Computed values

silver hafnium molybdenum fluoride Ag2HfMoF12 in Cmmm, at 3 GPa by rev-vdW-DF2 → average volume per atom 14 Å^3/atom
Ni-Pt-Ag-Au compound NiPtAg2Au4 in P4/mmm by PET-OMat-S (machine-learned potential) → average volume per atom 17 Å^3/atom
FePtAs in P-62m, -3.6% biaxial strain in the (0001) plane by PET-OMat-S (machine-learned potential) → average volume per atom 15 Å^3/atom
ordered In0.5Ga0.5As0.5Sb0.5 in Cm, +1% biaxial strain in the (010) plane by PBEsol → average volume per atom 29 Å^3/atom
ordered InSb0.25As0.75 in P3m1 by TPSS → average volume per atom 31 Å^3/atom
In in I4/mmm by PBE+D3(BJ) → average volume per atom 26 Å^3/atom; vs experiment: volume 26.14 Å³/atom (diffraction)
ordered InSe0.5S0.5 in P-6m2 by PBE+D3 → average volume per atom 29 Å^3/atom
MoRuN2 in P63/mmc by LAK → average volume per atom 10 Å^3/atom